| compound | symmetry | system | functional | remark | result | expt. |
|---|---|---|---|---|---|---|
| CrPt<sub>6</sub>Re | P4/mmm | - | WC | - | near-Fermi-level density of states (DOS, window half-width ≈ 0.2 eV) 0.924 states/eV per atom; electron spin polarization in an energy window around E<sub>F</sub> 27.23 %; highest spin moment of any atom 3.365 μ_B | - |
| 1T'-tantalum(IV) telluride | - | pressurized to 3 GPa | r²SCAN+D3(BJ) | - | lattice parameter a 14.36 Å; lattice parameter b 3.613 Å; cell length c 9.189 Å; density 9.690 g cm⁻³; average nearest-neighbor distance 2.721 Å; d<sub>min</sub>(Ta–first shell) 2.651 Å | TaTe2 (C2/m): a = 14.76, b = 3.63, c = 9.32 Å (X-ray diffraction at room temperature, on the paper's own axes); TaTe2 (monoclinic, C2/m) at ambient pressure: density = 9.4 g/cm³ (298 K) |
| BaZrAs2 | P63/mmc | +1% biaxial strain in the (10-10) plane | DFT-r2SCAN | - | volume 27.1 Å3/atom | - |
| BiEu<sub>2</sub>Sb<sub>2</sub> | Immm | - | DFT-PBEsol | - | E<sub>f</sub> -0.86 eV per atom | - |
| AuCo<sub>3</sub>In<sub>5</sub>Sn<sub>3</sub> | Cm | - | SevenNet-0 (machine-learned potential) | - | min. optical phonon freq. at Γ (imag. as negative) 53.19 cm⁻¹ | - |
| FeMnNiPt | Pmmm | pressurized to 1.5 GPa | BLYP | - | net spin moment 0.00 μ_B/atom | - |
| AlCa<sub>4</sub>Ni<sub>4</sub> | C2/m | (010)-plane biaxial strain: -0.75% | DFT-PBEsol | - | volume 19.6 Å3/atom | - |
| gallium monosulfide | Fm-3m | with the lattice vectors of GaSe | DFT-r2SCAN | - | near-Fermi-level density of states (DOS, window half-width ≈ 0.2 eV) 0.474 states/eV per atom; average v<sub>F</sub> 7.718 10⁵ m/s; c<sub>11</sub> 8.51 GPa; c<sub>12</sub> 52.29 GPa; c<sub>44</sub> 29.29 GPa | - |
| silicon(IV) chloride | I-43m | - | HSE06+D3 | - | strong-absorption onset (α = 10 μm⁻¹) 7.978 eV; reflectance at 589 nm 4.294 %; RI at 589 nm 1.523; imaginary refractive index (589 nm) 0.000; RI at 193 nm 1.706; imaginary refractive index (193 nm) 0.000 | - |
| TiNiAl6 | C2 | -2.4% uniaxial strain along [100] | DFT (LDA) | - | near-Fermi-level density of states (DOS, window half-width ≈ 0.4 eV) 0.404 states/eV per atom | - |
| Ca<sub>3</sub>MnN<sub>3</sub> | Cmcm | - | DFT-r2SCAN | not the ground state | net spin moment 0.29 μ_B/atom | - |
| AmAs | R-3m | - | DFT-PBEsol | not the ground state | density 10.75 g cm⁻³; average nearest-neighbor distance 2.907 Å; lattice parameter a 4.113 Å; cell length c 10.06 Å; average distance from the As site to its 6 nearest neighbors 2.907 Å | - |
| dicesium manganese tetrachloride | I4/mmm | - | DFT (LDA) | not the ground state | net spin moment 0.71 μ_B/atom | - |
| Co<sub>5</sub>Pt<sub>2</sub>Rh | P3m1 | - | MACE-MPA-0 (machine-learned potential) | - | E<sub>f</sub> 0.04 eV per atom | - |
| Cu<sub>9</sub>Pd<sub>2</sub>Pt | I4/mmm | I4/mmm ordered phase, 67% dissimilar pairs | N12 | - | calculated band-gap energy 0.00 eV | - |
| germanium(II) sulfide | P2<sub>1</sub>/m | - | TM | doubtful: it includes the strain energy of another functional's geometry | E<sub>f</sub> -0.31 eV per atom | GeS (Pnma): formation enthalpy = -69 kJ/mol (298 K) |
| RuSeTeTi<sub>6</sub> | P-6 | - | DFT-r2SCAN | - | volume 16.9 Å3/atom | - |
| Al<sub>2</sub>HfMnO<sub>6</sub> | R3 | - | MACE-MPA-0 (machine-learned potential) | not the ground state | min. optical phonon freq. at Γ (imag. as negative) 157.2 cm⁻¹ | - |
| Ge<sub>4</sub>Ir | P3<sub>1</sub>21 | uniaxial ε_[11-20] = +2%, ε<sub>⊥</sub> = 0 | DFT-PBEsol | - | near-Fermi-level density of states (DOS, window half-width ≈ 0.4 eV) 0.248 states/eV per atom; strain energy per atom 4.016 meV per atom; applied uniaxial stress (σ > 0 for tension) 3.659 GPa | - |
| MoNb<sub>2</sub>TaW<sub>4</sub> | C2/m | - | PET-OMat-S (machine-learned potential) | without LO-TO splitting | ω<sub>max</sub>(Γ) 277 cm⁻¹ | - |
| AlCuZr | Imma | - | DFT-HSE06 | - | calculated band-gap energy 0.00 eV | - |
| AlAsIn<sub>2</sub>P<sub>2</sub> | Cm | - | DFT-r2SCAN | - | E<sub>f</sub> -0.48 eV per atom | - |
| GaGeMn | P4/nmm | - | WC | - | volume 14.6 Å3/atom | - |
| HfPtS<sub>6</sub>Zr | P3m1 | - | DFT-r2SCAN | - | m<sub>h</sub>* (harmonic average over directions) 0.983 m₀ | - |